DFT results

compound & symmetry & functional & result & experimental value \\
\hline
YCuGe & P63/mmc & r2SCAN & formation energy -0.77 eV atom⁻¹ & - \\
Ti16N15 & P4/mmm & r2SCAN & average volume per atom 9.8 Å3/atom & - \\
ZrNiCuSi2 & P4/nmm & r2SCAN & formation energy -0.69 eV atom⁻¹ & - \\
(0001) Ta2In2C surface & P-3m1 & r2SCAN & WF 4.15 eV & - \\
(110) BiPtTe surface & P213 & r2SCAN & WF 4.78 eV & - \\
UO2Cl2 & Pnma & r2SCAN & average volume per atom 21.6 Å3/atom & volume 20.99 Å³/atom (diffraction) \\
Si: silicon with 1 P and 2 Sb added, and 4 Si removed, in charge state +2, structure 8324c8 & - & PBEsol & energy change from the start 0.00 eV & - \\
(0001) Mo2N3 surface & P-3m1 & r2SCAN+rVV10 & WF 7.06 eV & - \\
MgPdSn & F-43m & LDA & density 6.93 g/cc; density of states at the Fermi level 0.42 per eV per atom & - \\
(0001) CaBi2O6 surface & P-31m & band alignment in G0W0 (on r2SCAN's bands) & IP (G0W0, most stable surface) 7.40 eV; E_vac − E_CBM (G_0W_0) 4.47 eV & - \\
Ba in 30 nm of Al9Ga11In16N36 & - & HSE06 configuration-coordinate curves & classical barrier for electron capture 0.103 eV & - \\
LaBiOSe2 & P4/nmm & r2SCAN+rVV10 & density 6.96 g/cc; formation energy ΔEcp relative to the most competing phases -7 meV per atom; cohesive energy (E_coh) 4.93 eV atom⁻¹ & - \\